Calculations on TaAgAl [P4/nmm] with PBEsol (remark: without LO-TO splitting) yield an ω_max(Γ) of 264 cm^-1.
Calculations on RbHBrI [Pm] (at the lattice parameters of CsHBrI) with PBEsol yield a theoretical bandgap of 3.6 eV.
Calculations on LiCuS [P6₃/mmc] with SCAN yield a ΔEf of -0.8 eV atom⁻¹.
Calculations on GaAlPBi [Pmm2] with PBEsol yield a volume of 25 Å³/atom.
With PBEsol, we obtain for TaAu₃Zn₂ [P4/mmm] (at the lattice parameters of TaCu₃Zn₂) a phonon-limited in-plane resistivity ρab at 300 K of 5.208 μΩ·cm, a phonon-limited resistivity along the c axis at 300 K of 10.51 μΩ·cm, an electron-phonon coupling strength λ of 0.299 and an electronic mean free path at T = 300 K of 15.99 nm.
With LDA, we obtain for AlBNP [Pmm2] ((010) biaxial strain, ε = -2%) (remark: doubtful) an E_strain of 5.044 meV/atom.
Calculations on SbTeCl [P6₃mc] with GW (G₀W₀@PBE) yield a theoretical minimum direct energy gap of 1.460 eV.
With rVV10, we obtain for CdGa₂Te₄ [R3̄m] (at the lattice parameters of MgGa₂Te₄) (remark: without LO-TO splitting) an ω_max(Γ) of 227 cm^-1. Experiment gives unstrained CdGa2Te4 (I-4) a highest zone-centre phonon of 234 cm⁻¹ (Raman scattering).
With HSE06, we obtain for YGa₂AlN₄ [I4̄] (at the lattice parameters of ScGa₂AlN₄) a theoretical minimum direct energy gap of 4.168 eV.
Calculations on Ti₆PtAu [Pm3̄] (at the lattice parameters of Ti₆PtIn) with r²SCAN yield a theoretical bandgap of 0.0 eV.
Calculations on NiPtAl₂ [P4/mmm] (under uniaxial strain of -0.8% in the [001] direction) with PBEsol yield a volume of 13 Å³/atom.
Calculations on TaNbRu₆ [P4/mmm] with r²SCAN+SOC yield a volume of 15 Å³/atom.